First-principles data

According to DFT-PBEsol, CrRu5 [Cmmm] has a density of 11.79 g/cm³, a mean distance to the nearest neighbour of 2.631 Å, a lattice constant a of 3.740 Å, a lattice constant b of 11.23 Å, a lattice constant c of 3.738 Å and a mean distance from the Ru site to its 12 nearest neighbours of 2.647 Å.

At the DFT-r2SCAN level, Ni2CuSn4 [R-3m] shows a lattice constant a of 4.179 Å, a lattice constant c of 25.92 Å, a density of 8.334 g/cm³, a mean distance to the nearest neighbour of 2.577 Å, a shortest distance from Cu to its first shell of neighbours of 2.498 Å and a longest distance from Cu to its first shell of neighbours of 2.744 Å.

According to HSE06+D3, LaH2Br [R-3m] (under +2.25% shear between [11-20] and [0001]) has a mean distance to the nearest neighbour of 2.523 Å, a shortest distance from H to its first shell of neighbours of 2.334 Å and a longest distance from H to its first shell of neighbours of 2.694 Å.

According to DFT-PBEsol, Mn4NiIn5 [P4/mmm] has a formation energy of 0.16 eV/atom.

At the DFT (LDA) level, CuAu-type CuInS2 (ε_biax = -0.8% in the (001) plane) shows a volume of 20.0 Å³/atom. Experiment gives unstrained CuInS2 (I-42d) a volume of 21.04 Å³/atom (diffraction).

At the AM05 level, CoIn [C2/m] shows a magnetic moment of 0.54 μB/atom.

According to DFT-PBEsol, Mn2Fe3Pt2Ni [Pmm2] (remark: not the ground state) has a formation energy of -0.02 eV/atom.

At the DFT-PBEsol level, MnAlGe [Pmmn] (spins up-down-up-down) shows a volume of 14.6 Å³/atom. Experiment gives MnAlGe (P4/nmm) a volume of 15.15 Å³/atom (diffraction).